compound, symmetry, system, theory, remark, result, experiment
Ga5N4P, Imm2, -, PBEsol, -, lowest Γ-point phonon frequency excluding acoustic modes (imaginary reported as negative) 99.94 cm-1, -
La2CoNiO6, R-3, -, MACE-MPA-0 (machine-learned potential), without LO-TO splitting, highest-frequency Γ mode without LO–TO splitting 384 cm-1, -
CsCdTlCl6, P312, -, MS-PBEl, -, ΔHf -1.1 eV per atom, -
K5RbOTe2, I4mm, -, r2SCAN, -, "orientationally averaged electronic relative permittivity εr,∞ 3.802; direction-averaged n(0) 1.950", -
BaB2HfO6, R-3, -, PBEsol, without LO-TO splitting, highest-frequency Γ mode without LO–TO splitting 1249 cm-1, -
BaMg2Au2, I4/mmm, -, r²SCAN+SOC, -, ΔHf -0.7 eV per atom, -
WC-type ZrS, P-6m2, -1% isotropic strain within the (10-10) plane, PBEsol, -, N(E) within ~0.2 eV of EF 0.131 states/eV per atom; energy relative to the unstrained structure 3.085 meV/atom; mean biaxial stress (tension positive) -2.912 GPa, -
Pb2SeTe, R-3m, -, CHGNet 0.3.0 (machine-learned potential), -, lowest Γ-point phonon frequency excluding acoustic modes (imaginary reported as negative) 11.42 cm-1, -
BaSrCa2O4, P4/mmm, -, r²SCAN+D3(BJ)-ATM, -, ΔHf -2.9 eV per atom, -
Ba5SrO2Se4, C2/m, -, r2SCAN, -, calculated direct band gap 2.405 eV, -
TaRuNiAl, F-43m, -, RPA@PBEsol, doubtful: it includes the strain energy of another functional's geometry, ΔHf -0.5 eV per atom, -
Al5As3Sb2, Imm2, +3% biaxial strain in the (001) plane, r2SCAN, -, longest center-to-vertex distance in the Al coordination polyhedron 2.702 Å; strain along the (001) plane normal -2.960 %, -
TaRuN2, P321, -, PET-OMAD-S (machine-learned potential), -, ΔHf -0.4 eV per atom, -
Cu2HgGeS2Se2, C2, -, r²SCAN+rVV10, -, volume per atom 21 Å³/atom, -
Sc2CF2, P-3m1, -, HSE06, -, calculated direct band gap 2.422 eV, -
CaInGa2, Cmcm, -, r²SCAN+rVV10, -, volume per atom 22 Å³/atom, -
TaN2F4, P-1, "+3% uniaxial strain along [001], other dimensions held", rVV10, -, N(E) within ~0.2 eV of EF 0.675 states/eV per atom; energy relative to the unstrained structure 0.317 meV/atom; uniaxial stress σ (positive in tension) 0.335 GPa, -
FrAuSe, Cmcm, on the lattice of FrAuS, PBEsol, doubtful, "orientationally averaged electronic relative permittivity εr,∞ 5.545; direction-averaged n(0) 2.355", -
Sc3AlN4, Pm-3m, -, PBEsol, without LO-TO splitting, highest-frequency Γ mode without LO–TO splitting 560 cm-1, -
NiPtSn2, P-3m1, -, r²SCAN-L, -, N(E) within ~0.2 eV of EF 0.450 states/eV per atom; mean Fermi velocity ⟨vF⟩ 8.022 10⁵ m/s, -
ilmenite-type ZnSnO3, R-3, "+3.6% uniaxial strain along [0001], other dimensions held", WC, -, lowest Γ-point phonon frequency excluding acoustic modes (imaginary reported as negative) 115.3 cm-1, -
SrCaAuP, F-43m, -, rSCAN, -, average electron effective mass 0.17 mₑ, -
B20 PtAl, -, -, LDA (VWN), -, N(E) within ~0.2 eV of EF 0.209 states/eV per atom, -
K4InBr5, I4/m, -, PET-MAD-S 1.6+D3(BJ) (machine-learned potential), -, bulk modulus B0 17 GPa, -
HfZrTaNb5S12, P1, -, r2SCAN, -, highest Γ-point phonon frequency of the simulation cell 422.4 cm-1; formation energy referenced to the P1 phases of Zr2TaNb5S12 and Hf2TaNb5S12 0.199 meV/atom, -
Mn3Al2Sn, P-3m1, -, MACE-MPA-0 (machine-learned potential), -, ΔHf -0.1 eV per atom, -
MnP-type NiSi, Pnma, +4.5% isotropic strain within the (001) plane, PBEsol, -, volume per atom 12 Å³/atom, unstrained NiSi (Pnma): volume 12.10 Å³/atom (diffraction)
A-type Y2O3, P-3m1, at 8 GPa, GW (G0W0 from HSE06), -, calculated energy band gap 6.5 eV, Y2O3 (Ia-3) at ambient pressure: band gap 5.6 eV (approximate value)
Na6AgAuO2, P-6m2, -, HSE06, -, calculated direct band gap 1.514 eV, -
CaWS4, I41/a, -, r2SCAN, -, volume per atom 24 Å³/atom, -
Ag2ZnSiTe4, I-42m, -, BLYP, doubtful: the gap is so narrow that the bands may be crossed or inverted, calculated energy band gap 0.1 eV, -
1T-HfS2, P-3m1, at 8 GPa, MN12-SX, -, calculated direct band gap 2.382 eV, -